Simulation summary

Sr3CaS4 in Cmmm, No. 65
functional: r²SCAN
total magnetic moment per atom: 0.00 μB/atom

zircon-type thorium(IV) silicate
functional: HSE06
total magnetic moment per atom: 0.00 μB/atom

HfVI6 in R3, No. 146
functional: r²SCAN+U
remark: the magnetic order is undecided
total magnetic moment per atom: 0.38 μB/atom

NbNiAl in Imma, No. 74
functional: r²SCAN
shear modulus μ: 121 GPa
elastic modulus (E): 299 GPa

Ag3Mg4F12 in Im-3, (110) surface
functional: r²SCAN
surface energy: 0.64 J/m^2

MgHgF4 in C2/c, No. 15
functional: r²SCAN+rVV10
ΔEf: -2.72 eV/atom

Sc6FeAs2 in P-62m, No. 189
functional: r²SCAN
calculated density: 4.39 g/cm3
formation energy with respect to competing phases: 23 meV atom⁻¹
cohesive energy: 4.58 eV/atom
DOS at the Fermi level: 0.77 per eV per atom

Mg2Rh5GeB2 in P4/mbm, No. 127
functional: r²SCAN
reaction energy for release of solid Mg: 1.76 eV per Mg atom
relative mass loss Δm/m0 for the first Mg removal step: 7.4 %

MgBeSi2P4 in I-4
functional: r²SCAN+rVV10
total magnetic moment per atom: 0.00 μB/atom

La3VO6 in Cmc21, No. 36
functional: r²SCAN+U
energy gain of the most stable altermagnetic configuration over the lowest non-altermagnetic one: -0.9 meV per magnetic atom

Mg3Ru2 in P4132, No. 213, (221) surface plane
functional: r²SCAN
surface energy: 1.57 J/m^2

YHf2N3 in P-3m1, No. 164, (0001) surface plane
functional: r²SCAN
work function φ: 3.61 eV

Ca5B2 in C2/c, No. 15, no spin
functional: r²SCAN
ΔEf: 0.27 eV/atom

Mn2Fe3Al4 in I4/mmm
functional: r²SCAN
remark: not an altermagnet
degree of spin polarisation of a current flowing in the best direction: 0.00 %
maximum altermagnetic spin splitting: 0.00 eV
mean altermagnetic band splitting: 0.000 eV

double perovskite barium yttrium niobate
functional: G0W0 with the Bethe-Salpeter equation (from r²SCAN)
calculated optical energy gap from BSE on top of G0W0: 4.20 eV
lowest direct excitonic transition energy from G₀W₀ and the Bethe–Salpeter equation: 4.20 eV
calculated binding energy of the exciton associated with the optical gap: 0.75 eV
experiment: band gap 3.8 eV (powder, diffuse reflectance)

Bi2NiO6 in P42/mnm, No. 136
functional: HSE06
calculated minimum direct energy gap: 0.78 eV
calculated density: 8.49 g/cm3
formation energy with respect to competing phases: 72 meV atom⁻¹

Ca5Ga2Sb6 in Pbam, No. 55
functional: r²SCAN+rVV10
bulk modulus B: 44 GPa
experiment: bulk modulus 40.9 GPa (speed of sound)

Mg3VO4 in P2/c, No. 13, (121) surface plane
functional: r²SCAN+U
ionization potential (IP): 2.50 eV

Na3Mn2SbO6 in C2/m, No. 12
functional: r²SCAN+U
bulk modulus B: 101 GPa

Zr3Pd4Sb4 in I-42m, No. 121
functional: HSE06 with spin-orbit coupling
calculated bandgap: 0.90 eV

Mg2Si2As3P in C2, No. 5
functional: the RPA on formation and cohesion (on r²SCAN's orbitals)
cohesive energy E_coh from ACFDT-RPA: 3.37 eV/atom

V2PtC in P63/mmc, (10-12) surface
functional: r²SCAN
work function φ: 4.05 eV

HfAsTe in Immm, No. 71
functional: r²SCAN+rVV10
total magnetic moment per atom: 0.00 μB/atom

ZrRhSb in F-43m, No. 216
functional: r²SCAN
calculated density: 8.41 g/cm3
formation energy with respect to competing phases: -315 meV atom⁻¹
cohesive energy: 5.70 eV/atom

Ho5Al2Bi2 in Cmce, No. 64
functional: r²SCAN+rVV10
shear modulus μ: 34 GPa
elastic modulus (E): 86 GPa

LiTlO2 in I41/amd, No. 141
functional: HSE06
calculated bandgap: 1.24 eV

InAl2P3 in Imm2, No. 44
functional: r²SCAN
calculated density: 3.28 g/cm3
formation energy with respect to competing phases: 5 meV atom⁻¹
cohesive energy: 3.91 eV/atom

Zn2GeSiP4 in I-4, No. 82
functional: r²SCAN+rVV10
calculated density: 3.84 g/cm3
formation energy with respect to competing phases: 0 meV atom⁻¹
cohesive energy: 3.64 eV/atom

ScMgMo in P4/nmm, No. 129
functional: r²SCAN
bulk modulus B: 74 GPa

Cr3Si-type Mo3Sn, (100) surface plane
functional: r²SCAN
surface energy: 2.09 J/m^2

CuSbSe in Pmn21, (001) surface
functional: r²SCAN+rVV10
surface energy: 0.55 J/m^2

As4S5 in P21/m, (010) surface
functional: r²SCAN+rVV10
surface energy: 0.21 J/m^2